Calculated properties

rVV10 gives monoclinic C₆H₄Br₂S (space group No. 14) an atomic volume of 14.0 Å³ per atom. When it is measured, the volume is 14.62 Å³/atom (173 K, diffraction). r2SCAN predicts that FeAu2In (space group Pmmm) has an atomic volume of 17.2 Å³ per atom.